crystal, space group, theory, result, experimental value
AgCd2GaTe4, "I-42m, #121", Boltzmann equation in r2SCAN+rVV10, "relative coherence contribution to the lattice thermal conductivity at 300 K (BTE, r2SCAN) 4.37 %; ratio of maximum to minimum directional lattice thermal conductivity at 300 K from the Boltzmann transport equation with the r2SCAN functional 1.05; r2SCAN BTE phonon thermal conductivity κph in the direction of poorest heat conduction at 300 K 2.01 W/(m K); mean relative spectral width of the phonon modes at 300 K from Boltzmann transport theory at the r²SCAN level 3.02 %; lattice thermal conductivity (κxx + κyy + κzz)/3 at 300 K (r2SCAN, BTE) 2.05 W/(m K)", -
C2K2Pt, "P-3m1, #164", Boltzmann equation in r2SCAN, "relative coherence contribution to the lattice thermal conductivity at 300 K (BTE, r2SCAN) 2.00 %; ratio of maximum to minimum directional lattice thermal conductivity at 300 K from the Boltzmann transport equation with the r2SCAN functional 9.12; r2SCAN BTE phonon thermal conductivity κph in the direction of poorest heat conduction at 300 K 2.31 W/(m K); mean phonon Γ/ω (r2SCAN, 300 K) 2.4 %; average lattice thermal conductivity at 300 K (r2SCAN) 8.56 W/(m K)", -
2H-Se2W, "P63/mmc, #194", Boltzmann equation in r2SCAN+D4, "relative coherence contribution to the lattice thermal conductivity at 300 K (BTE, r2SCAN) 0.00 %; lattice thermal conductivity (κxx + κyy + κzz)/3 at 300 K (r2SCAN, BTE) 38.55 W/(m K); mean phonon Γ/ω (r2SCAN+vdW, 300 K) 0.2 %; smallest principal value of the lattice thermal conductivity tensor at 300 K from r²SCAN with van der Waals interactions 2.20 W/(m K); ratio of maximum to minimum directional lattice thermal conductivity at 300 K from the Boltzmann transport equation with the r2SCAN functional 25.75", "thermal conductivity = 2.45 W/(m K) (along c, 295 K, time-domain thermoreflectance)"
BaP8, "P-1, #2", Boltzmann equation in r2SCAN, "relative coherence contribution to the lattice thermal conductivity at 300 K (BTE, r2SCAN) 3.64 %; ratio of maximum to minimum directional lattice thermal conductivity at 300 K from the Boltzmann transport equation with the r2SCAN functional 1.77; r2SCAN BTE phonon thermal conductivity κph in the direction of poorest heat conduction at 300 K 2.58 W/(m K); mean relative spectral width of the phonon modes at 300 K from Boltzmann transport theory at the r²SCAN level 0.92 %; lattice thermal conductivity (κxx + κyy + κzz)/3 at 300 K (r2SCAN, BTE) 3.42 W/(m K)", -
CaCs2Se2, "Ibam, #72", Boltzmann equation in r2SCAN+rVV10, "relative coherence contribution to the lattice thermal conductivity at 300 K (BTE, r2SCAN) 17.50 %; ratio of maximum to minimum directional lattice thermal conductivity at 300 K from the Boltzmann transport equation with the r2SCAN functional 2.31; r2SCAN BTE phonon thermal conductivity κph in the direction of poorest heat conduction at 300 K 0.36 W/(m K); mean relative spectral width of the phonon modes at 300 K from Boltzmann transport theory at the r²SCAN level 5.66 %; mean phonon thermal conductivity κph at 300 K calculated using r2SCAN with van der Waals corrections 0.575 W/(m K)", -
chalcopyrite-type Sb2SnZn, -, Boltzmann equation in r2SCAN+rVV10, "relative coherence contribution to the lattice thermal conductivity at 300 K (BTE, r2SCAN) 1.00 %; ratio of maximum to minimum directional lattice thermal conductivity at 300 K from the Boltzmann transport equation with the r2SCAN functional 1.05; r2SCAN BTE phonon thermal conductivity κph in the direction of poorest heat conduction at 300 K 12.00 W/(m K); mean relative spectral width of the phonon modes at 300 K from Boltzmann transport theory at the r²SCAN level 0.80 %; mean phonon thermal conductivity κph at 300 K calculated using r2SCAN with van der Waals corrections 12.4 W/(m K)", "thermal conductivity = 4.1 W/(m K) (polycrystal, 85% dense, 295 K, less the electrons' part, laser flash)"
Y2HfS5, Pnma, Boltzmann equation in r2SCAN+rVV10, "relative coherence contribution to the lattice thermal conductivity at 300 K (BTE, r2SCAN) 7.59 %; ratio of maximum to minimum directional lattice thermal conductivity at 300 K from the Boltzmann transport equation with the r2SCAN functional 1.40; r2SCAN BTE phonon thermal conductivity κph in the direction of poorest heat conduction at 300 K 3.04 W/(m K); mean relative spectral width of the phonon modes at 300 K from Boltzmann transport theory at the r²SCAN level 1.55 %; mean phonon thermal conductivity κph at 300 K calculated using r2SCAN with van der Waals corrections 3.7 W/(m K)", -
Ag2MgSnTe4, "I-42m, #121", Boltzmann equation in r2SCAN+rVV10, "relative coherence contribution to the lattice thermal conductivity at 300 K (BTE, r2SCAN) 9.31 %; κL,max/κL,min (r2SCAN+vdW, 300 K) 1.28; smallest principal value of the lattice thermal conductivity tensor at 300 K from r²SCAN with van der Waals interactions 0.84 W/(m K); mean phonon Γ/ω (r2SCAN+vdW, 300 K) 5.1 %; lattice thermal conductivity (κxx + κyy + κzz)/3 at 300 K (r2SCAN, BTE) 0.99 W/(m K)", -
Mg2O3Zn, "P-3m1, #164", Boltzmann equation in r2SCAN, "relative coherence contribution to the lattice thermal conductivity at 300 K (BTE, r2SCAN) 3.96 %; ratio of maximum to minimum directional lattice thermal conductivity at 300 K from the Boltzmann transport equation with the r2SCAN functional 1.59; r2SCAN BTE phonon thermal conductivity κph in the direction of poorest heat conduction at 300 K 9.01 W/(m K); mean phonon Γ/ω (r2SCAN, 300 K) 1.9 %; average lattice thermal conductivity at 300 K (r2SCAN) 12.54 W/(m K)", -
Ba2GaTe5Y, "Cmc21, #36", Boltzmann equation in r2SCAN, "relative coherence contribution to the lattice thermal conductivity at 300 K (BTE, r2SCAN) 8.65 %; ratio of maximum to minimum directional lattice thermal conductivity at 300 K from the Boltzmann transport equation with the r2SCAN functional 4.38; r2SCAN BTE phonon thermal conductivity κph in the direction of poorest heat conduction at 300 K 0.51 W/(m K); mean relative spectral width of the phonon modes at 300 K from Boltzmann transport theory at the r²SCAN level 1.76 %; average lattice thermal conductivity at 300 K (r2SCAN) 1.17 W/(m K)", -
O3Sc2, "R-3c, #167", Boltzmann equation in r2SCAN, "relative coherence contribution to the lattice thermal conductivity at 300 K (BTE, r2SCAN) 3.11 %; ratio of maximum to minimum directional lattice thermal conductivity at 300 K from the Boltzmann transport equation with the r2SCAN functional 1.00; r2SCAN BTE phonon thermal conductivity κph in the direction of poorest heat conduction at 300 K 15.53 W/(m K); mean relative spectral width of the phonon modes at 300 K from Boltzmann transport theory at the r²SCAN level 1.39 %; lattice thermal conductivity (κxx + κyy + κzz)/3 at 300 K (r2SCAN, BTE) 15.54 W/(m K)", "O3Sc2 (bixbyite, Ia-3): thermal conductivity = 17 W/(m K) (298 K)"
As2CdK4, "R-3m, #166", Boltzmann equation in r2SCAN, "relative coherence contribution to the lattice thermal conductivity at 300 K (BTE, r2SCAN) 10.51 %; ratio of maximum to minimum directional lattice thermal conductivity at 300 K from the Boltzmann transport equation with the r2SCAN functional 1.15; r2SCAN BTE phonon thermal conductivity κph in the direction of poorest heat conduction at 300 K 1.00 W/(m K); mean relative spectral width of the phonon modes at 300 K from Boltzmann transport theory at the r²SCAN level 3.89 %; average lattice thermal conductivity at 300 K (r2SCAN) 1.1 W/(m K)", -
Cu2GaInS3Te, "P1, #1", Boltzmann equation in r2SCAN, "relative coherence contribution to the lattice thermal conductivity at 300 K (BTE, r2SCAN) 1.66 %; ratio of maximum to minimum directional lattice thermal conductivity at 300 K from the Boltzmann transport equation with the r2SCAN functional 1.10; r2SCAN BTE phonon thermal conductivity κph in the direction of poorest heat conduction at 300 K 5.51 W/(m K); mean relative spectral width of the phonon modes at 300 K from Boltzmann transport theory at the r²SCAN level 2.54 %; lattice thermal conductivity (κxx + κyy + κzz)/3 at 300 K (r2SCAN, BTE) 5.84 W/(m K)", -
Al2SeSi, "I-42d, #122", Boltzmann equation in r2SCAN+rVV10, "relative coherence contribution to the lattice thermal conductivity at 300 K (BTE, r2SCAN) 0.76 %; ratio of maximum to minimum directional lattice thermal conductivity at 300 K from the Boltzmann transport equation with the r2SCAN functional 1.06; r2SCAN BTE phonon thermal conductivity κph in the direction of poorest heat conduction at 300 K 18.15 W/(m K); mean relative spectral width of the phonon modes at 300 K from Boltzmann transport theory at the r²SCAN level 0.78 %; mean phonon thermal conductivity κph at 300 K calculated using r2SCAN with van der Waals corrections 18.9 W/(m K)", -
As2Ca2Mg, "Cmc21, #36", Boltzmann equation in r2SCAN+rVV10, "relative coherence contribution to the lattice thermal conductivity at 300 K (BTE, r2SCAN) 4.61 %; ratio of maximum to minimum directional lattice thermal conductivity at 300 K from the Boltzmann transport equation with the r2SCAN functional 1.54; r2SCAN BTE phonon thermal conductivity κph in the direction of poorest heat conduction at 300 K 2.60 W/(m K); mean relative spectral width of the phonon modes at 300 K from Boltzmann transport theory at the r²SCAN level 1.42 %; mean phonon thermal conductivity κph at 300 K calculated using r2SCAN with van der Waals corrections 3.2 W/(m K)", -
O8SiSn3, "Immm, #71", Boltzmann equation in r2SCAN, "relative coherence contribution to the lattice thermal conductivity at 300 K (BTE, r2SCAN) 2.43 %; ratio of maximum to minimum directional lattice thermal conductivity at 300 K from the Boltzmann transport equation with the r2SCAN functional 1.63; r2SCAN BTE phonon thermal conductivity κph in the direction of poorest heat conduction at 300 K 13.84 W/(m K); mean relative spectral width of the phonon modes at 300 K from Boltzmann transport theory at the r²SCAN level 1.74 %; average lattice thermal conductivity at 300 K (r2SCAN) 18.0 W/(m K)", -